Simulation summary

AgAu₄In in Cmmm, orthorhombic by DFT (r2SCAN) → density of electronic states g(E) within roughly 0.4 eV on either side of the Fermi level 0.283 states/eV per atom
ordered Fe₂Rb₀.₅K₀.₅Se₂ in P4/mmm, tetragonal, (1+1) SL by PET-OMat-S (machine-learned potential) → mean atomic volume 21.6 A^3/atom
BaAgBi in P63/mmc by DFT-PBEsol → calculated band gap Eg 0.00 eV
SnWO4 in I41md by DFT (r2SCAN) (remark: doubtful: two programs disagree under PBEsol) → power reflection coefficient at 589 nm 28.26 %, absorption index k at 589 nm 1.159
HfZr2AlN in Cmcm by r2SCAN+SOC → density of electronic states g(E) within roughly 0.4 eV on either side of the Fermi level 0.520 states/eV per atom
ordered NaCuBr₀.₅Cl₀.₅I in P3m1, trigonal, (1+1) SL by hybrid DFT (HSE06) → average electron effective mass 0.28 m₀
Cu₆Ir₂NiPt in Pm, monoclinic by hybrid DFT (HSE06) → calculated band gap Eg 0.00 eV
ordered Ba₀.₅Sr₀.₅AuAs in P3̄m1, trigonal, (1+1) SL by AM05 → modulus of rigidity (Hill average) 35.82 GPa, Young's modulus (Voigt–Reuss–Hill average) 89.55 GPa, frequency of the highest optical mode at Γ in the computed cell 158.3 cm^-1, ν_VRH 0.250, longitudinal acoustic velocity (polycrystalline average) 3.583 km/s, polycrystalline transverse sound velocity 2.069 km/s
CaLaSeTe in P4/mmm, tetragonal, (1+1) SL by hybrid DFT (HSE06) → E_f -1.92 eV/atom
SbTaZr₂ in P4/mmm, tetragonal by DFT-PBEsol → density of electronic states g(E) within roughly 0.4 eV on either side of the Fermi level 0.650 states/eV per atom
CoIr₂Si₂ in P3̄m1, trigonal by PBEsol+DMFT → largest long-lived d-shell local moment in the paramagnetic state 0.095 μ_B, largest unscreened (instantaneous) d-shell local moment 1.333 μ_B, quasiparticle mass renormalisation 1.140
ordered K₀.₅Na₀.₅YbSe₂ in P6̄m2, hexagonal, (1+1) SL by DFT-PBEsol → mean atomic volume 25.8 A^3/atom
Al₂Ni in Fm3̄m, cubic by DFT (r2SCAN) → ν_VRH 0.294, longitudinal acoustic velocity (polycrystalline average) 6.921 km/s, polycrystalline transverse sound velocity 3.739 km/s, Debye temperature derived from elastic moduli 505.0 K
TaSi2 in Fddd by DFT-PBEsol → calculated band gap Eg 0.00 eV [measured: TaSi2 (P6222): band gap 0 eV (a metal, no gap)]
Ta4ReWMn2 in Pmm2 by PBEsol+DMFT → calculated band gap Eg 0.00 eV
NbSSe in R3m, rhombohedral, (1+1) SL by r2SCAN+D3(BJ) → mean atomic volume 20.6 A^3/atom
MgZnO2 in P3m1, 1 + 1 superlattice by HSE06+BSE → refractive index at λ = 589 nm from the Bethe–Salpeter equation 1.965
Ca2In2S5, sheet, two layers, turned 180°, S over S by r2SCAN+D3(BJ) → binding energy per unit area between the two layers 0.147 J m⁻²
vanadium monoboride (VB) in Pnma, orthorhombic by SCAN+rVV10 (remark: doubtful: it includes the strain energy of another functional's geometry) → E_f -0.88 eV/atom [measured: VB (Cmcm): formation enthalpy -138.49 kJ/mol, or -0.71768 eV/atom (298 K)]
GaIrSi in P2/c, monoclinic, (2+2) SL by DFT (r2SCAN) → D_calc 10.42 g/cm3, mean nearest-neighbour (NN) spacing 2.433 angstrom, lattice constant a 7.033 angstrom, cell parameter along the b axis 6.933 angstrom, c 8.390 angstrom, conventional-cell β 115.3 degrees
NiAs-type IrSn by PET-MAD-S 1.6 (machine-learned potential) → E_f -0.24 eV/atom
ordered ScHf₀.₅Ti₀.₅RuCo in P4mm, tetragonal, (1+1) SL by SevenNet-l3i5 (machine-learned potential) → C44 28.58 GPa, ν_VRH 0.386, longitudinal acoustic velocity (polycrystalline average) 5.049 km/s, polycrystalline transverse sound velocity 2.179 km/s, Debye temperature derived from elastic moduli 293.5 K
Cu5Au5Sn2 in P21, 2 + 2 superlattice by SevenNet-0 (machine-learned potential) → mean atomic volume 16.4 A^3/atom
NbPtSi in Pnma by DFT (r2SCAN) → lattice constant a 6.465 angstrom, cell parameter along the b axis 3.818 angstrom, c 7.385 angstrom, D_calc 11.52 g/cm3, mean nearest-neighbour (NN) spacing 2.486 angstrom, average bond length from Pt to its 4 closest atoms 2.442 angstrom [measured: a = 6.411, b = 3.817, c = 7.356 Å (powder XRD, on the paper's own axes)]